Calculated properties

Within N12-SX, ordered Sr0.75Ca1.25As (C2) is found to have a V/N of 29 Å^3/atom.
Within r2SCAN, L12 VRh3 is found to have a V/N of 13 Å^3/atom. As measured, it has a volume of 13.55 Å³/atom (diffraction).
Within LDA, CaLa2SnC (P4/mmm) is found to have a V/N of 26 Å^3/atom.
Within r2SCAN+D3(BJ), beryllium monosulfide (BeS) (P-3m1) is found to have a V/N of 16 Å^3/atom.
normal spinel magnesium orthostannate was studied in r2SCAN, where its V/N equals 11 Å^3/atom.
Within HSE06, Zn3TeS2 (I212121) is found to have a V/N of 20 Å^3/atom.
In3Al2P4Bi (R3m) was studied in PBEsol, where its V/N equals 26 Å^3/atom.
Within SevenNet-0 (machine-learned potential), ScTiSnN (P-6m2) is found to have a V/N of 16 Å^3/atom.
Zr2TiN (Immm) was studied in PBEsol, where its V/N equals 16 Å^3/atom.
Pt5In (P-62m) (-0.8% biaxial strain in the (0001) plane) was studied in r2SCAN, where its V/N equals 16 Å^3/atom.
V2MoFe (Fm-3m) was studied in PBEsol, where its V/N equals 13 Å^3/atom.
Within HSE06+D3(BJ), Ta2TiSnS8 (P-1) is found to have a V/N of 19 Å^3/atom.
ZrIn3 (I4/mmm) was studied in HSEsol, where its V/N equals 22 Å^3/atom.
VZn3 (Fm-3m) was studied in HISS, where its V/N equals 15 Å^3/atom. When VZn3 (Pm-3m) is measured, the volume is 14.24 Å³/atom (diffraction).
nickel monoboride (NiB) (I41/amd) was studied in TM, where its V/N equals 8 Å^3/atom. As measured, NiB (Cmcm) has a volume of 8.02 Å³/atom (diffraction).
Within PET-MAD-S 1.6 (machine-learned potential), RbAlSi (P-6m2) is found to have a V/N of 30 Å^3/atom.